Q: What does AM05 give for InGa₂Sb₃ (indium gallium antimonide) (Imm2, orthorhombic)?
A: The B_0 is 47 GPa.

Q: What does WC give for SnPbGe₂Si₂ (P1̄, triclinic) (remark: doubtful: it includes the strain energy of another functional's geometry)?
A: The formation energy from the elements is 0.17 eV atom⁻¹.

Task: estimate the PET-OMat-S (machine-learned potential) result for the Mn-Co-Ni-Mg compound MnCoNiMg (F4̄3m, cubic) (remark: without LO-TO splitting).
Answer: highest optical phonon frequency at Γ 342 cm-1

Task: estimate the LDA (VWN) result for Nd₂Ru₂GeSi (P4mm, tetragonal) (at p = 4 GPa).
Answer: calculated E_g 0.00 eV

Q: What does HSE give for La₂O (lanthanum oxide) (P4/mmm, tetragonal) (remark: doubtful: it includes the strain energy of another functional's geometry)?
A: The formation energy from the elements is -1.86 eV atom⁻¹.

Q: What does r2SCAN+D3(BJ) give for alpha-As₂Te₃ (C2/m, monoclinic) (under uniaxial strain of -4.5% in the [001] direction)?
A: The frequency of the lowest Γ-point optical mode (negative values denote imaginary frequencies) is 44.06 cm-1.

When unstrained ZrC (Fm-3m) is measured, the volume is 12.98 Å³/atom (298 K, diffraction).
Q: What does DFT-LDA give for rock-salt ZrC (Fm-3m) (+1.5% biaxial strain in the (110) plane)?
A: The atomic volume is 12.8 Å^3/atom.

Q: What does GGA-PBEsol give for Rb3SbTe3 (R3m)?
A: The B_0 is 12 GPa.

Task: estimate the GGA-PBEsol result for Li₄Br₂IClF₄ (Amm2, orthorhombic) (remark: without LO-TO splitting).
Answer: highest optical phonon frequency at Γ 455 cm-1

Task: estimate the vdW-DF-cx result for NaAlSiO₄ (I4̄, tetragonal) (remark: doubtful).
Answer: directional harmonic mean hole mass ⟨1/m_h*⟩⁻¹ 6.006 m_0

Task: estimate the r²SCAN result for SbNO (Cc, monoclinic) ((001) plane strained biaxially by +1%).
Answer: unit-cell parameter a 7.919 Å, lattice constant b 7.919 Å, lattice parameter c 5.295 Å, density ρ 4.112 g/cm^3, mean nearest-neighbor separation 1.931 Å and shortest Sb–neighbor distance in the first coordination shell 1.926 Å

Task: estimate the r²SCAN result for In₅P₄Sb (Imm2, orthorhombic).
Answer: directional harmonic mean hole mass ⟨1/m_h*⟩⁻¹ 0.307 m_0

Task: estimate the HSE result for BaNiSn3 (I4mm) (-1% biaxial strain in the (001) plane).
Answer: DOS within ~0.2 eV of E_F 0.298 states/eV per atom, E_strain 1.886 meV atom⁻¹ and average of the two in-plane principal stresses (tension taken as positive) -1.282 GPa

Q: What does HSE give for Cu3NiAl8 (Pm-3m) (remark: doubtful)?
A: The DOS within ~0.4 eV of E_F is 0.232 states/eV per atom.

Task: estimate the DFT-LDA result for Ti3SnO8 (C222).
Answer: atomic volume 11.7 Å^3/atom

Q: What does PET-OMAD-S (machine-learned potential) give for BeAg₂GeTe₃Se (P1, triclinic)?
A: The B_0 is 51 GPa.

Q: What does SOGGA give for BiTeF (P63mc)?
A: The static dielectric constant κ is 30.1.

Q: What does GGA-PBEsol give for Na₃LiTe₂ (sodium lithium telluride) (P4̄m2, tetragonal)?
A: The θ_D^el is 200.5 K.

Task: estimate the r²SCAN result for WZ InAs ((0001) plane strained biaxially by -3%).
Answer: E_strain 21.28 meV atom⁻¹ and average of the two in-plane principal stresses (tension taken as positive) -4.142 GPa

Q: What does GGA-PBEsol give for GaAlAsN (R3m, rhombohedral)?
A: The DOS within ~0.2 eV of E_F is 0.107 states/eV per atom.

Task: estimate the GGA-PBEsol result for the Mg-Ag-Pt-Zn compound MgAgPtZn (F4̄3m, cubic) (remark: without LO-TO splitting).
Answer: highest optical phonon frequency at Γ 279 cm-1

Q: What does HSE03 give for GaAlNP (P3m1, trigonal) (under uniaxial strain of +3% in the [0001] direction)?
A: The calculated E_g is 0.00 eV.

Q: What does vdW-DF2 give for AcAg2BSe2S2 (C2)?
A: The formation energy from the elements is -0.86 eV atom⁻¹.

Task: estimate the PET-OMAD-S+D3(BJ) (machine-learned potential) result for MgHg₂Zn₅Se₈ (magnesium mercury zinc selenide) (P3m1, trigonal) (remark: without LO-TO splitting).
Answer: highest optical phonon frequency at Γ 329 cm-1